DFT results

| formula | system | theory | lowest optical phonon at the zone centre (negative if imaginary) [cm⁻¹] | mean electronic relative permittivity | measured |
|---|---|---|---|---|---|
| β-trisilicon tetranitride | +1.5% biaxial strain parallel to (0001), zero out-of-plane strain | GGA-PBE | 184.2 | 4.332 | unstrained Si3N4 (P63/m): electronic permittivity 4 |